In the lab, bulk TlCl (Pm-3m) shows a smallest direct gap of 3.42 eV. At the HSE06 level, the (0 0 1) facet of thallium monochloride (TlCl) (space group No. 225) (d_slab = 12.7 Å) shows a theoretical direct band gap of 3.925 eV.

According to vdW-DF-C09, HfPt2S3Se3 (space group No. 8) has a theoretical direct band gap of 0.909 eV.

At the PBE0@PBE level, the (010) surface of HfZrO4 (space group Pc) (15.1 Å film) shows a theoretical direct band gap of 6.114 eV.

When bulk LaScO3 (Pnma) is measured, the band gap is 6.0 eV (onset of optical conductivity). According to HISS, the (11-20) surface of LaScO3 (space group P-6m2) (8.9 Å film) has a theoretical direct band gap of 2.780 eV.

Experimentally, bulk CuGe2P3 (E1, F-43m) has an optical gap of 0.9 eV (powder, 300 K, diffuse reflection). At the HSE06 level, the CuGe2P3(0 1 0) surface (space group No. 9) (d_slab = 17.0 Å) shows a theoretical direct band gap of 0.979 eV.

At the HSE06 level, the MgSe2Sr(11-20) surface (space group No. 166) (d_slab = 10.3 Å) shows a theoretical direct band gap of 2.335 eV.

According to HISS, the (010) surface of Mg2CdZnSe4 (space group Cm) (8.3 Å film) has a theoretical direct band gap of 3.564 eV.

According to HSE06, a (11-20) film of BeZnS2 (about 7 Å thick ({110} on the underlying cubic axes)) has a theoretical direct band gap of 4.558 eV.

According to TASK, tetragonal potassium tetrahydridoborate has a theoretical direct band gap of 8.683 eV.

According to PBEsol, the Mg2S2Te3Zn3(11-20) surface (space group No. 160) (d_slab = 8.4 Å) has a theoretical direct band gap of 2.080 eV.

According to HSE06, ClF2K (space group No. 166) has a theoretical direct band gap of 5.367 eV.

Experimentally, bulk Mg2SiO4 (forsterite, Pnma) has an optical gap of 7.5 eV (single crystal, onset of absorption, possibly excitonic, band gap may be higher, optical transmission). At the HSE06 level, the (0 0 1) facet of dimagnesium silicate (Mg2SiO4) (space group No. 70) (d_slab = 8.1 Å) shows a theoretical direct band gap of 4.918 eV.

In the lab, bulk TeO2 (alpha-TeO2 (paratellurite), P41212) shows a smallest direct gap of 3.79 eV (powder, diffuse reflectance spectroscopy). At the SG4 level, the gamma-tellurium(IV) oxide(1 0 0) surface (space group No. 19) (d_slab = 10.7 Å) shows a theoretical direct band gap of 2.832 eV.

According to HSE06, the AsBa2GaSn(0 1 0) surface (space group No. 11) (d_slab = 6.9 Å) has a theoretical direct band gap of 0.222 eV.

According to HISS, GeO8Sc4 (space group No. 12) has a theoretical direct band gap of 6.340 eV.

At the HSE06 level, the SiSn(1 0 0) surface (space group No. 5) (H-terminated 8.5 Å slab) shows a theoretical direct band gap of 2.352 eV.